DFT results

compound	symmetry	system	theory	remark	result	lab value
Sb₂SSeTe	R3m	two-dimensional (2D) nanosheet, 2L	r2SCAN+D3(BJ)	-	mean distance to the closest neighbouring atom 2.821 angstrom; vertical distance between the top and bottom atoms 16.76 angstrom; average interlayer distance d 9.740 angstrom	-
rhombohedral PbTiCl$_{6}$	#146	-	DFT (LDA)	-	ΔE$_{f}$ -1.61 eV/atom	-
tetragonal Ga$_{2}$AlP$_{3}$ (1 0 0)	#119	d$_{slab}$ = 5.8 Å	PBE+D3	-	VBM depth below vacuum 5.51 eV	-
orthorhombic C	#69	ultrathin sheet, 5-layer-thick film	rVV10	-	E$_{vac}$ − E$_{F}$ 4.33 eV	C (graphene): work function 4.56 eV (monolayer, one layer, transferred onto Al2O3/Al foil, KPFM)
monoclinic ZnSnO$_{3}$ (0 0 1)	#12	d$_{slab}$ = 11.6 Å	DFT (LDA)	-	VBM depth below vacuum 8.06 eV	-
marcasite-type FeSe$_{2}$ (0 1 0)	#58	d$_{slab}$ = 17.4 Å	DFT-r2SCAN	doubtful	mean distance to the closest neighbouring atom 2.339 angstrom; z$_{max}$ − z$_{min}$ of the slab's atomic positions 15.95 angstrom; minimum interatomic distance 2.253 angstrom	-
WC-type VN	P-6m2	C substituting for N, 12.5% C	SCAN	doubtful	electronic DOS in a window of about ±0.4 eV centered on the Fermi energy 0.321 states/eV per atom	-
YTaO4	P21	neutral Ta-on-Y antisite, 24-atom cell	PBE0@PBE	-	calculated max. energy gap near E$_{F}$ 4.970 eV; calculated energy separation between the highest filled and lowest empty states 0.765 eV	undoped YTaO4 (phase not stated): optical gap 5.1 eV (absorbance spectrum)
ordered Hf$_{0.5}$Zr$_{0.25}$Ti$_{0.25}$S$_{2}$	-	ultrathin sheet	SevenNet-0 (machine-learned potential)	-	enthalpy of mixing from the two-dimensional end members Hf$_{3}$TiS$_{8}$ and Zr$_{3}$TiS$_{8}$ of the same structure type 0.483 meV per atom	-
trigonal AlSb	#156	$\mathrm{Al_{Sb}}$[0] defect, (0001)-oriented, in-plane biaxial strain of +1%, supercell size 36 atoms	AM05	-	largest single-site spin moment (m$_{max}$) 0.000 μB	-
rhombohedral Ba$_{2}$N (10-11)	#166	d$_{slab}$ = 13.4 Å	AM05	-	E$_{vac}$ − E$_{F}$ 0.18 eV	-
orthorhombic W$_{2}$MoSi$_{6}$ (0 0 1)	#21	d$_{slab}$ = 13.2 Å	DFT-PBEsol	-	E$_{vac}$ − E$_{F}$ 4.32 eV	-
L10 NiPt	-	-	DFT-PBE	-	magnetic moment 0.49 μB per atom	Ni0.5Pt0.5 (alloy, Fm-3m): saturation moment per atom 0.22 μB (average moment per atom)
orthorhombic RuIr	#59	-	MACE-MPA-0 (machine-learned potential)	-	ΔE$_{f}$ -0.04 eV/atom	-
TiSb2	I4/mcm	-	LAK	doubtful: the average over energy may be far from the value at the Fermi level itself, and can even change the other way	electronic DOS in a window of about ±0.4 eV centered on the Fermi energy 0.366 states/eV per atom	-
orthorhombic ordered In$_{0.5}$Ga$_{0.5}$P$_{0.5}$As$_{0.5}$	#24	$\mathrm{Ga_{P}}$[0] defect, relative to the pure elements, supercell of 32 atoms	MS2	doubtful: it includes the strain energy of another functional's geometry	ΔE$_{f}$ 1.88 eV	-
tetragonal SiS$_{2}$ (1 1 0)	-	d$_{slab}$ = 9.5 Å	TPSS	-	EA 4.23 eV	-
NaCl-type SrO	-	-	HSE06@PBE	-	calculated bandgap energy 5.01 eV	band gap 5.7 eV
L10 AuCu	P4/mmm	-	LAK	-	electronic DOS in a window of about ±0.4 eV centered on the Fermi energy 0.292 states/eV per atom	-
orthorhombic PdNi$_{3}$	#59	-	DFT (LDA)	-	magnetic moment 0.56 μB per atom	Ni0.75Pd0.25 (alloy, Fm-3m): saturation moment per atom 0.59 μB
CuPt-ordered InAlP2	R3m	(11-20) surface, 6.1 Å film	MACE-MPA-0 (machine-learned potential)	-	surface formation energy 0.68 J m-2	-
stishovite (SiO2)	P42/mnm	-	DFT-r2SCAN	-	volume 7.8 Å3/atom	volume 7.77 Å³/atom (300 K, diffraction)
monoclinic ordered Hf$_{0.5}$Ti$_{0.5}$SSe	#6	ultrathin sheet, 2-layer-thick film	WC	doubtful	E$_{vac}$ − E$_{F}$ 5.49 eV	-
anti-rutile Ti$_{2}$N (0 0 1)	-	d$_{slab}$ = 7.5 Å	DFT-PBE	-	E$_{vac}$ − E$_{F}$ 3.15 eV	-